Compound; Space group; Case; experimental value; Theory; Remark; Result
Al4PAs2Sb; Pm; -; -; AM05; -; "calculated largest E_g near the Fermi energy 0.997 eV; calculated HOMO-LUMO gap 0.997 eV"
(0 0 1) TiCoSi surface; Pnma; 13.8 Å thick layer; -; LDA; -; WF 4.0 eV
KNaSe; F-43m; -; -; GGA-PBE; -; bulk modulus B_0 19 GPa
HfReS2Se2; P-6m2; -; -; PBE+D3(BJ); -; "unit cell dimension a 3.424 Å; c lattice constant 12.15 Å"
(0 1 0) Al3P2As surface; Imm2; 17.6 Å thick layer; -; GGA-PBEsol; -; surface energy σ 1.0 J/m²
TaNbTe4; P-6m2; neutral Ta vacancy, 24-atom cell; -; PBE+D3(BJ); -; "mean radial displacement of the defect's first coordination shell (positive outward) 0.006 Å; greatest distance moved by any host atom 0.131 Å"
(1 1 0) sphalerite zinc telluride surface; -; 6.4 Å thick layer; bulk ZnTe (F-43m): band gap = 2.26 eV; GGA-PBEsol; -; calculated band gap E_g 1.4 eV
ScAlO3 perovskite; Pnma; As substituting for O (site 1 of 2), 8.33% As; -; GGA-PBE; -; "average distance from the dopant site to its 4 nearest neighbors 2.689 Å; volume change per atom 25.07 %"
TaMoS2Se2; P3m1; neutral Ta vacancy defect (Vac_Ta), 24-atom simulation cell, with respect to the elemental phases; -; LDA; doubtful: it includes the strain energy of another functional's geometry; ΔE_f 4.6 eV
HfZr2TiO8; Pm; neutral Li in an interstitial position (Li_i), calculated in a cell of 24 atoms; -; PW91; -; "total spin moment m_s of the cell 1 μ_B; largest atomic spin magnetic moment 0.713 μ_B"
alpha-tin(II) sulfide; -; -; volume = 24.31 Å³/atom (diffraction); GGA-PBE; -; atomic volume 26 A^3/atom
SnAsSe3; R-3; two-dimensional crystal, 1 ML; -; rev-vdW-DF2; -; "mean NN distance 2.504 Å; distance between the outermost atomic planes 3.621 Å; unit cell dimension a 6.934 Å"
Janus SnSSe; -; two-dimensional crystal, 3-layer; -; PET-MAD-S 1.6+D3(BJ) (machine-learned potential); -; energy of cleavage 0.3 J/m²
YSc2N3; P2/m; neutral N vacancy defect (Vac_N) (site 3 of 4), 24-atom simulation cell, with respect to the elemental phases; -; PW91; doubtful: it includes the strain energy of another functional's geometry; ΔE_f 3.9 eV
Sc4In2AlGaN8; Fmm2; -; -; mBJ; -; calculated band gap E_g 2.3 eV
(0 1 0) Ca4CTeI2 surface; C2/m; 4.2 Å thick layer; -; GGA-PBE; -; "mean NN distance 2.618 Å; slab thickness between the outermost nuclei 3.100 Å; minimum interatomic distance 2.287 Å"